| Crystal | Space group | System | Functional | Result | experiment |
|---|---|---|---|---|---|
| tetragonal ScGeSb | P4/nmm, no. 129 | - | DFT (r2SCAN) | ΔH_f -0.54 eV atom⁻¹ | - |
| hexagonal TaNbC2 | P63/mmc, no. 194 | - | DFT (r2SCAN) | lowest principal value of ρ_e-ph at 300 K from the r2SCAN functional 38.89 uOhm cm; ratio of the largest to the smallest principal resistivity calculated with r2SCAN 1.18; phonon-limited resistivity at 77 K from the Ziman formula (r2SCAN) 5.63 uOhm cm; temperature coefficient of the phonon-limited resistivity at 300 K in r2SCAN 0.41 % per K; Drude relaxation time at 300 K 8.5 fs; ħω_p (r²SCAN) 3.64 eV | - |
| hexagonal SrPd3Be2 | P6/mmm, no. 191 | - | DFT (r2SCAN) | volumetric mass density 7.51 g/cm^3; cohesive energy 4.22 eV atom⁻¹; DOS(E_F) 0.29 per eV per atom | - |
| rhombohedral Ga3AlO6 | R3, no. 146 | start: r²SCAN | G0W0 from r2SCAN | min. E_g^dir (G0W0, r2SCAN start) 6.27 eV; minimum direct gap minus fundamental gap from G0W0 on top of r2SCAN 0.20 eV | Al0.5Ga1.5O3 (alloy, monoclinic beta, C2/m): band gap = 5.15 eV (film, XPS energy loss onset) |
| monoclinic Li3MgTaO5 | Cm, no. 8 | - | DFT (r2SCAN) | magnetic moment 0.00 Bohr magnetons per atom | - |
| tetragonal LuAsSe | P4/nmm, no. 129 | - | rev-vdW-DF2 | calculated VBM–CBM gap 0.00 eV | - |
| monoclinic Ca4HF7 | Pm, no. 6 | - | DFT (r2SCAN) | volumetric mass density 3.30 g/cm^3; energy above the lowest-energy combination of other phases 37 meV atom⁻¹; cohesive energy 5.16 eV atom⁻¹ | - |
| tetragonal Li4Hf16Pd17Sn17 | I-4, no. 82 | - | DFT (r2SCAN) | magnetic moment 0.00 Bohr magnetons per atom | - |